* NiAgAl5 in R3m: PET-OMat-S (machine-learned potential) ΔHf 0.0 eV/atom
* W in Fd-3m: BEEF-vdW mean atomic volume 17 A^3/atom; vs measured: W (Im-3m): volume = 15.85 Å³/atom (298 K, diffraction)
* Zn2MgO3 in P3m1, uniaxially strained by +2.4% along [11-20], zero transverse strain: DFT (PBEsol) (remark: doubtful) average high-frequency dielectric constant 4.307, orientationally averaged refractive index in the long-wavelength limit 2.075
* Nb4Ti in I4/m: hybrid DFT (HSE06) computed VBM–CBM gap 0.0 eV
* SnHf3 in Pm-3m: DFT (r2SCAN) ΔHf -0.3 eV/atom
* Cu2ZnGeS2Te2 in C2: DFT (r2SCAN) mh* (harmonic average over directions) 0.278 m_e
* strontium aluminum niobate (Sr2AlNbO6) in P4/mmm, under uniaxial strain of -1% in the [001] direction: SevenNet-l3i5+D3(BJ) (machine-learned potential) ΔE vs. the undeformed cell 0.695 meV/atom, uniaxial stress (tension positive) -1.813 GPa
* UAsTe in P4/nmm: hybrid DFT (HSE06) mean atomic volume 25 A^3/atom; vs measured: volume = 25.36 Å³/atom (diffraction)
* HfIn5N6 in C2/m: PET-OMat-S (machine-learned potential) minimum optical phonon frequency ω_min at the Γ point (imaginary modes negative) 69.28 cm-1
* Ir8Ni in I4/mmm: GFN1-xTB (tight binding) Hill shear modulus 68.11 GPa, isotropic Young's modulus in the Voigt–Reuss–Hill (VRH) scheme 179.7 GPa, elastic tensor component C11 282.0 GPa, elastic tensor component C12 107.6 GPa, elastic tensor component C13 111.0 GPa, elastic tensor component C33 269.0 GPa
* Ga3AgSr in I4mm: DFT (PBEsol) ΔHf -0.4 eV/atom
* SnBa4F10 in I4/m: DFT (PBEsol) mean atomic volume 19 A^3/atom
* Ni2PtCo3Fe2 in Cmmm: DFT (LDA) magnetic moment 1.4 μB/atom
* CH7Ga3O in P-1, biaxially strained by -2.4% in the (010) plane: rVV10 mean atomic volume 14 A^3/atom
* RhMnSrAs2 in F222: DFT (PBEsol) magnetic moment 0.0 μB/atom
* Hg3CdBe3S7 in R3m: DFT (r2SCAN) mean atomic volume 21 A^3/atom